DFT results

With DFT-PBEsol, we obtain for the (001) surface of TaRu2 (I41/amd) (18.0 Å film) a computed E_gap of 0.00 eV. With r²SCAN+D3(BJ), we obtain for the (001) surface of NaSO4 (P-1) (11.5 Å film) a computed E_gap of 4.61 eV. Calculations on a (001)-oriented slab of AgIrMoW (ca. 10 Å thick, in the ordered crystal's own setting) with DFT-HSE06 yield a computed E_gap of 0.00 eV. With DFT-HSE06, we obtain for SnHgTl₂Te₄ (I-42m) a computed E_gap of 0.76 eV. With DFT-HSE06, we obtain for Ni₃Pt₂Fe₃Mn₂(110) (P4mm) (7.3 Å thick) (remark: not the ground state) a computed E_gap of 0.00 eV. Calculations on Zn₂Au₂Ti(001) (Cmcm) (8.6 Å thick) with DFT-HSE06 yield a computed E_gap of 0.00 eV. With TASK, we obtain for Al₂Ge₂O₇(010) (P2₁/c) (9.6 Å thick) a computed E_gap of 4.96 eV. With DFT-r2SCAN, we obtain for the (110) surface of Rh5Pd (P4/mmm) (3.8 Å film) a computed E_gap of 0.00 eV. With HSEsol, we obtain for Cs₂GeI₄(100) (I4/mmm) (5.8 Å thick) a computed E_gap of 2.18 eV. Calculations on Al₃NiPt₂Ti₃ (P-62m) with DFT-HSE06 yield a computed E_gap of 0.00 eV. Calculations on ZnPt₂RhSc₄ (R-3m) with HSE12s yield a computed E_gap of 0.00 eV. With DFT-HSE06, we obtain for InPdCa₄(001) (C2/c) (11.2 Å thick) a computed E_gap of 0.00 eV. Calculations on Ru₃Sc₃BP₂(10-10) (P-62m) (22.6 Å thick) with DFT-PBEsol yield a computed E_gap of 0.00 eV. With DFT-PBEsol, we obtain for Pb₃S₂Br₂ (C2/m) a computed E_gap of 1.18 eV. Calculations on a (001)-oriented slab of Ru₆WTi₅ (film thickness ~13 Å, {110}-oriented with respect to the parent cubic axes, Al in place of the outermost Ru) with DFT-HSE06 yield a computed E_gap of 0.00 eV. With DFT-PBEsol, we obtain for GaNi₂V (P4/mmm) a computed E_gap of 0.00 eV. With AM05, we obtain for VHfTa₂C₃ (P1) a computed E_gap of 0.00 eV. With rVV10, we obtain for ZnSnSSe (P3m1) a computed E_gap of 0.71 eV. Calculations on a sheet of WMo2Se6 (Cm) (1 layer) with rev-vdW-DF2 yield a computed E_gap of 1.52 eV. Calculations on PtIr₃(100) (I4/mmm) (5.8 Å thick) with DFT-PBEsol yield a computed E_gap of 0.00 eV. With DFT-HSE06, we obtain for a (10-10)-oriented slab of SnSc₂MgO₆ (film thickness ~9 Å, plane indexed on the ordered lattice, In replacing the outermost Sc atoms) a computed E_gap of 2.13 eV. Calculations on TaLaCa₂O₆(010) (C2/m) (5.9 Å thick) with DFT-PBEsol yield a computed E_gap of 2.76 eV. Experimentally, bulk ScVO4 (I41/amd) has an optical gap of 3.49 eV (77 K, lowest band of the luminescence excitation spectrum). With HISS, we obtain for the (010) facet of ScVO₄ (scandium vanadate) (P2/c) (5.2 Å thick) a computed E_gap of 5.15 eV. Calculations on Al₅Ni₃Pt₂ (P4/mmm) with DFT-r2SCAN yield a computed E_gap of 0.00 eV.